formula, symmetry, system, theory, calculated Eg [eV], observed
CuZr2, C2/m, at 7.5 GPa, DFT (LDA), 0.0, "CuZr2 (I4/mmm) at ambient pressure: band gap 0 eV (a metal, no gap)"
AlB2N3, I-4m2, -0.5% biaxial strain in the (001) plane, RS-DDH, 5.0, -
Cd4SSe3, Pmn21, at 1.5 GPa, DFT-HSE06, 1.7, -
ordered Mg0.5Zn0.5O, P63mc, pressure: 9 GPa, DFT-HSE06, 3.6, "Mg0.5Zn0.5O (alloy, P63mc): band gap 4.5 eV (film)"